Compound, Space group, Case, Method, Remark, Result, measured
cubic SrRuO3, Pm-3m, -, DFT (r2SCAN), doubtful, net magnetic moment μ 0.45 μB per atom, "SrRuO3 (GdFeO3-type orthorhombic perovskite, Pnma): saturation moment per atom 0.32 μB (approximate)"
Sc2In3GaN6, Cm, (001)-plane biaxial strain: -1.2%, DFT-PBEsol, -, mean atomic volume 11.5 Å³/atom, -
BaSrTi2O6, P4mm, -, PW91, -, mean atomic volume 12.7 Å³/atom, -
D019 Fe3Ge, -, -, MACE-MPA-0 (machine-learned potential), -, mean atomic volume 12.1 Å³/atom, volume 12.21 Å³/atom (diffraction)
Zr3MoSe4Te4, P3m1, -, rev-vdW-DF2, -, mean atomic volume 26.3 Å³/atom, -
SiZr2NbO8, P-4m2, -, DFT-PBE, -, E_form -2.65 eV atom⁻¹, -
GeSb2SeTe3, -, "2D sheet, both in-plane lattice constants changed by +0.5%", DFT-PBEsol, -, energy relative to the unstrained structure 0.364 meV/atom; mean in-plane stress (σxx + σyy)/2 (negative in compression) 0.581 N/m, -
B2 MgAu, -, P = 12 GPa, DFT-PBEsol, -, mean atomic volume 15.6 Å³/atom, MgAu (Pm-3m) at ambient pressure: volume 17.31 Å³/atom (diffraction)
GeTeO4, Cmmm, with the lattice vectors of SnTeO4, PBE0@PBE, -, calculated band-gap energy 1.70 eV, -
rock salt YBi, -, -, DFT-PBEsol, without LO-TO splitting, top zone-centre optical mode 147 cm^-1, -
anatase HfO2, I41/amd, -, vdW-DF, without LO-TO splitting, top zone-centre optical mode 638 cm^-1, "HfO2 (monoclinic, P21/c): highest zone-centre phonon 774 cm⁻¹ (highest Raman-active mode, Raman spectroscopy)"
Ga5InN6, P-3m1, -, hybrid DFT (HSE06), -, calculated smallest valence-to-conduction band gap at the same k-point 2.150 eV, -
InAlO3, P6_3/mmc, with the lattice vectors of InGaO3, GW (G0W0 from PBEsol), -, calculated band-gap energy 3.51 eV, -
In4Te2SeS, -, "2D sheet, uniaxially strained by +1.5% along a shortest lattice vector, transverse dimensions unchanged", DFT-PBE, doubtful, CBM depth below vacuum 4.36 eV, -
GeHfO4, P21/c, -, revPBE, -, effective mass of electrons 0.41 m_e, -
orthorhombic tridymite (SiO2), C222_1, (100)-plane biaxial strain: -2.4%, DFT-PBEsol, -, longest Si–X distance (X = first-shell neighbor) 1.624 Å; lattice strain perpendicular to the (100) planes -1.161 %, -
CoSe, P6_3/mmc, -, DFT (r2SCAN), doubtful, Fermi velocity averaged over the Fermi surface 3.066 10⁵ m/s, -
NiPdRh4S8, F-43m, P = 6 GPa, DFT-PBE, -, a-axis length 9.701 Å; density 6.063 g/cm^3; average distance from each atom to its closest neighbor 2.262 Å; min. Rh–1NN distance 2.342 Å; longest Rh–X distance (X = first-shell neighbor) 2.365 Å; change in cell volume -4.361 %, -
ZrCu, P-6m2, -, DFT (r2SCAN), -, calculated band-gap energy 0.00 eV, -
BaPbSn2O6, P4/mmm, uniaxial strain ∥ [001]: -0.5%, DFT-PBE, -, effective mass of electrons 0.21 m_e, -
Fe2IrNi3B6, Amm2, -, DFT-PBEsol, -, density 9.164 g/cm^3; average distance from each atom to its closest neighbor 1.962 Å; a-axis length 3.055 Å; lattice parameter b 8.777 Å; unit cell dimension c 7.364 Å; mean distance between the iridium site and the 7 closest atoms 2.223 Å, -
PtNiGe, Pm, uniaxial strain ∥ [001]: +2%, SevenNet-0 (machine-learned potential), doubtful: it relaxed to a cell whose proportions differ from the given one's by over 8%, mean atomic volume 14.3 Å³/atom, -
Na2LiSbO4, P-6m2, (0001)-plane biaxial strain: -1%, DFT-PBE, -, energy relative to the unstrained structure 1.517 meV/atom; average in-plane stress (tensile positive) -1.774 GPa, -
Mn3SnN, Pm-3m, -, SCAN, -, average DOS within approximately ±0.2 eV of the Fermi level 0.642 states/eV per atom; spin polarisation near the Fermi level -63.45 %; largest atomic spin magnetic moment 3.446 μ_B, "Mn3SnN (T1 tetragonal (c/a > 1)): ordered moment 3.5 μB (for Mn, Mn(III) site, approximate, preliminary data, neutron diffraction)"
Nb4S7Se, Cm, -, PBE+D3(BJ), -, E_form -1.12 eV atom⁻¹, -
InGaPSb, Pmm2, (001)-plane biaxial strain: +1%, DFT-PBEsol, -, energy relative to the unstrained structure 1.347 meV/atom; average in-plane stress (tensile positive) 0.830 GPa, -
HfZrS4, -, "sheet, +3% biaxial strain in its plane", MS2, -, calculated band-gap energy 1.88 eV, -
tetragonal CsO2, I4/mmm, (001)-plane biaxial strain: -2.4%, DFT-PBEsol, without LO-TO splitting, top zone-centre optical mode 1188 cm^-1, "unstrained CsO2 (I4/mmm): highest zone-centre phonon 1136 cm⁻¹ (single crystal, Raman)"
Rb3B2V3O12, P31m, -, PBE+U, -, mean atomic volume 16.0 Å³/atom, -
Ga3AlIn2N6, P31m, -, PET-OMat-S+D3(BJ) (machine-learned potential), without LO-TO splitting, top zone-centre optical mode 730 cm^-1, -
GaAlNP, P3m1, "+3% uniaxial strain along [0001], other dimensions held", DFT-PBEsol, -, average distance from each atom to its closest neighbor 2.081 Å; min. Al–1NN distance 2.054 Å; longest Al–X distance (X = first-shell neighbor) 2.054 Å, -
RbCl, Pm-3m, "uniaxial strain ∥ [110]: +3.6%, transverse dimensions constant", GW (G0W0 from LDA), -, calculated smallest valence-to-conduction band gap at the same k-point 7.673 eV, unstrained RbCl (Fm-3m): band gap 8.29 eV